Calculated properties

Crystal, Space group, System, experiment, Functional, Remark, Result
tetragonal intermetallic LaRhAuGa₂, P4/nmm, -, -, HSEsol, -, DOS within ~0.2 eV of EF 0.543 states/eV per atom
orthorhombic strontium scandium sulfide SrScS₂, Imma, C2/m-ordered, -, HSE, doubtful: it includes the strain energy of another functional's geometry, relative energy vs. R-3m ordering 78.66 meV per atom
orthorhombic intermetallic Ni₆Al₅Ga, Cmmm, -, -, MACE-MPA-0 (machine-learned potential), -, volume per atom 12.1 Å³/atom
Ga4Se3S, P63mc, +2.4% uniaxial strain along [1-100], -, HSE06+D3(BJ), -, calculated minimum direct energy gap 1.744 eV
FrCs3H4O4, P1, P1 order with 40% unlike pairs, -, HSE, -, energy difference ΔE with respect to the P1 arrangement having 50% dissimilar-atom pairs -0.254 meV per atom
tetragonal intermetallic Sc₄ZrAg, P4/mmm, -, -, MACE-MPA-0 (machine-learned potential), without LO-TO splitting, highest optical phonon frequency at Γ 166 1/cm
hexagonal intermetallic WNi₇, P-6m2, "ε_[1-100] = -3%, uniaxial", -, PET-OMat-S (machine-learned potential), -, "strain energy 8.389 meV per atom; uniaxial stress (+ tensile, − compressive) -7.843 GPa"
MgAu2Ga, Fm-3m, -, "MgAu2Ga (P63/mmc): volume = 17.91 Å³/atom (297 K, diffraction)", r²SCAN, -, volume per atom 17.0 Å³/atom
cubic PtSbSe, P2₁3, -, -, WC, doubtful: it includes the strain energy of another functional's geometry, formation enthalpy -0.45 eV per atom
trigonal SrMg₂Sb₂O₈, P-3, constrained to the SrMg₂P₂O₈ lattice, -, GGA-PBEsol, doubtful, hole effective mass (harmonic mean over directions) 5.148 m₀
ScCuOSe, R-3m, -, -, GGA-PBEsol, -, volume per atom 14.5 Å³/atom
tetragonal gadolinium tin oxide GdSnO, P4/nmm, -, -, MACE-MPA-0 (machine-learned potential), -, stiffness matrix element C44 18.21 GPa; Poisson's ratio (Voigt–Reuss–Hill average) 0.324; isotropic aggregate VP 3.865 km s⁻¹; S-wave velocity of the polycrystalline material 1.972 km s⁻¹; Debye temperature (elastic) 236.9 K
orthorhombic Al₃As₂Sb, Immm, -, -, SCAN, doubtful: it includes the strain energy of another functional's geometry, formation enthalpy -0.14 eV per atom
CePt2Zn3, P6/mmm, -, -, PBEsol+SOC, -, magnetic moment per atom 0.05 Bohr magnetons per atom
Cu2ZnSnS4, I-42m, "+2.25% uniaxial strain along [110], other dimensions held", -, HSE, -, calculated Eg 1.21 eV
TiO2, Pnma, -, TiO2 (P42/mnm): volume = 10.38 Å³/atom (diffraction), GGA-PBEsol, -, volume per atom 16.5 Å³/atom
Mg2ZrAu, I4/mmm, -, -, r²SCAN, -, density 7.000 g/cm^3; mean distance to the closest neighbouring atom 2.930 angstrom; unit-cell edge length a 4.978 angstrom; c lattice constant 12.89 angstrom; Au-site bond length averaged over the 8 nearest neighbours 2.909 angstrom
orthorhombic intermetallic WNi₂, Cmcm, "(001) biaxial strain, ε = +2%", -, r²SCAN, -, calculated Eg 0.00 eV
MnIn12, Im-3, -, -, GGA-PBEsol, -, reflectance at 589 nm 83.80 %; RI at 589 nm 1.798; imaginary part of the refractive index at 589 nm 6.046; RI at 193 nm 0.203; imaginary part of the refractive index at 193 nm 1.864
Ta6WPd, I4/mmm, -, -, SevenNet-0 (machine-learned potential), -, volume per atom 17.6 Å³/atom
orthorhombic intermetallic CsKMgPb, Amm2, -, -, PET-OMAD-S (machine-learned potential), -, bulk modulus K 10 GPa
tetragonal intermetallic VRuCoIn, P4mm, -, -, r²SCAN, -, DOS within ~0.2 eV of EF 0.550 states/eV per atom; mean Fermi velocity ⟨vF⟩ 2.063 10⁵ m/s; DOS spin polarization near EF 79.88 %; Voigt–Reuss–Hill shear modulus 89.00 GPa; E_Hill 229.0 GPa; stiffness matrix element C11 306.3 GPa
tetragonal francium potassium niobium oxide FrK₂NbO₄, I-42m, -, -, B3PW91, -, calculated minimum direct energy gap 5.503 eV
monoclinic Sr₂MgO₂I₂, C2/m, "(001) biaxial strain, ε = +1%", -, PET-OMat-S (machine-learned potential), -, volume per atom 25.9 Å³/atom